Calculated properties

formula, space group, case, observed, method, remark, top optical phonon [cm-1]
rock-salt InN, Fm-3m, -3% uniaxial strain along [110], "InN (F-43m): highest zone-centre phonon = 457 cm⁻¹ (film, Raman scattering)", DFT-HSE06, without LO-TO splitting, 333
CaIn2SnO6, R3, +0.75% biaxial strain in the (10-10) plane, -, DFT-r2SCAN, without LO-TO splitting, 611
rhombohedral NbLu2LiO6, R3, on the lattice of LiSc2NbO6, -, DFT-PBEsol, without LO-TO splitting, 745
tetragonal Ag2CaGe2, I4/mmm, -2% uniaxial strain along [110], -, PET-MAD-S 1.6 (machine-learned potential), without LO-TO splitting, 263